According to GGA-PBEsol, GaN (wurtzite), Ca content 25% and Zr content 25% of cation sites (fully relaxed Ga24Ca12Zr12N48 supercell, one special quasi-random structure) (remark: not checked against measurements) has a cell length a of 3.462 Å and a c-axis lattice parameter of 5.275 Å. According to r²SCAN, ScOs3B4 (scandium osmium boride) in Cmcm (setting with a shortest and b longest) has a cell length a of 2.947 Å, a b lattice parameter of 11.801 Å and a c-axis lattice parameter of 9.816 Å. Experimentally, ScOs3B4 (Cmcm) has a = 2.95, b = 11.797, c = 9.819 Å (diffraction, on the paper's own axes).